formula, space group, case, method, average volume per atom [Å3/atom], experimental value
Nb₂WTaS₈, P3m1, -, HSE06+D3(BJ), 18, -
AuNa₃O, Pm-3m, +2% biaxial strain parallel to (001), DFT-r2SCAN, 19, -
ScRbPH, P6₃mc, -, DFT-PBEsol, 25, -
ZrN, P-62m, -, optB88-vdW, 13, ZrN (Fm-3m): volume = 11.99 Å³/atom (diffraction)
ZnSr₂, I4/mcm, -, DFT-PBEsol, 37, -
Al₄Se₃Po₂, C2/m, -, DFT-r2SCAN, 24, -
Al₃Ga₂InP₆, P-4m2, under 1 GPa, GFN1-xTB (tight binding), 22, -
Sn₄STe₃, R-3m, uniaxially strained by +1% along [11-20], r2SCAN0+SOC, 30, -
Mo₆V₄TiZr, C2/m, -, optPBE-vdW, 15, -
Ga₂SbSe, P4/mmm, -, DFT-PBEsol, 22, -
PtSn₂SSe₅, P3m1, under 2 GPa, rVV10, 23, -
In₂Al₅As₄Bi₃, R3m, uniaxially strained by -0.8% along [1-100], MACE-MPA-0 (machine-learned potential), 29, -